Computed values

Task: estimate the PBEsol result for Pd₆PtFe₇ (No. 123) (+1.5% equibiaxial strain in (001), other strain components zero) (remark: doubtful).
Answer: strain energy per atom 7.653 meV atom⁻¹

Q: What does PBE give for monoclinic double perovskite NiSr₂TeO₆ (remark: doubtful: it includes the strain energy of another functional's geometry)?
A: The formation enthalpy is -1.83 eV/atom.

Task: estimate the PBEsol result for ordered Mg₀.₇₅Cd₀.₂₅O (No. 221).
Answer: G_VRH 88.88 GPa, Hill-averaged Young's modulus 223.4 GPa, single-crystal elastic constant C11 254.9 GPa, single-crystal elastic constant C12 102.4 GPa and single-crystal elastic constant C44 98.44 GPa

Task: estimate the rev-vdW-DF2 result for 1T-niobium(IV) selenide ((0001) plane strained biaxially by -1%).
Answer: volume per atom 21.7 A^3/atom
Experimentally, unstrained NbSe2 (P-6m2) has a volume of 22.24 Å³/atom (diffraction).

Q: What does revPBE give for SnPdNi₂ (No. 216)?
A: The volume per atom is 14.6 A^3/atom.

Task: estimate the Stillinger-Weber (force field) result for a nanosheet of WTeSe (in-plane ε_xx = ε_yy = +1.5%).
Answer: lowest zone-centre optic mode frequency (negative when imaginary) 95.78 1/cm

Q: What does PBEsol give for hafnium germanate (No. 18)?
A: The directionally averaged hole effective mass (harmonic mean) is 1.539 m0.

Task: estimate the r²SCAN+D3(BJ) result for HfSeS (No. 156).
Answer: density 6.712 g/cm3, nearest-neighbor distance averaged over all atoms 2.577 Å, unit-cell edge length a 3.683 Å and ⟨d⟩ from the Hf site to its 6 NNs 2.599 Å

Task: estimate the PBEsol result for K2MgC2O6 (R-3m).
Answer: calculated E_g (direct) 4.066 eV

Task: estimate the PBEsol result for Co₃TaLi₄O₈ (No. 166) (-1.5% [0001] uniaxial strain).
Answer: maximum local spin moment 2.677 μB, strain energy per atom 1.408 meV atom⁻¹ and uniaxial stress (tension positive) -2.963 GPa

Q: What does GFN1-xTB (tight binding) give for SnSi₅ (No. 156)?
A: The bulk modulus B_0 is 76 GPa.

Q: What does GFN1-xTB (tight binding) give for SnSiGe2 (P-4m2) (-2% uniaxial strain along [100])?
A: The lowest zone-centre optic mode frequency (negative when imaginary) is 46.56 1/cm.

Q: What does SevenNet-0 (machine-learned potential) give for ordered PbS₀.₂₅Se₀.₇₅ (No. 166) (-1% [112̄0] uniaxial strain)?
A: The volume per atom is 29.3 A^3/atom.

Q: What does PBEsol0 give for Pb2SSe (P3m1)?
A: The calculated VBM–CBM gap is 2.22 eV.
Experimentally, PbS0.5Se0.5 (alloy, Fm-3m) has a band gap of 0.33 eV (300 K).

Q: What does r2SCAN give for RuNiAl2 (P4/mmm) (remark: doubtful: it includes the strain energy of another functional's geometry)?
A: The formation enthalpy is -0.73 eV/atom.

Q: What does SevenNet-0 (machine-learned potential) give for beta′-ZnAg (No. 221)?
A: The volume per atom is 16.3 A^3/atom.
Experiment gives it a volume of 15.72 Å³/atom (diffraction).